First-principles data

At the r2SCAN level, gadolinium gallium garnet (Gd3Ga5O12) shows an average volume per atom of 11.8 Å³/atom. As measured, it has a volume of 11.87 Å³/atom (diffraction). At the r2SCAN+rVV10 level, CeSbS (space group P4/nmm) shows an average volume per atom of 25.5 Å³/atom. At the r2SCAN level, triclinic Bi25GaO39 (space group P1, no. 1) shows an average volume per atom of 16.5 Å³/atom. According to r2SCAN, monoclinic As6Pt4Sr (space group C2/c, no. 15) has an average volume per atom of 19.8 Å³/atom. According to r2SCAN+rVV10, orthorhombic Ba3Bi3Sc (space group Cmce, no. 64) has an average volume per atom of 42.2 Å³/atom. At the PBEsol level, hexagonal niobium disilicide shows an average volume per atom of 14.4 Å³/atom. In experiments on it, the volume is 14.60 Å³/atom (diffraction). At the r2SCAN level, cubic ordered Ta0.5Nb0.5 (space group Pm-3m, no. 221) shows an average volume per atom of 18.1 Å³/atom. According to r2SCAN, rhombohedral Ag3In3Mg (space group R-3m, no. 166) has an average volume per atom of 21.0 Å³/atom.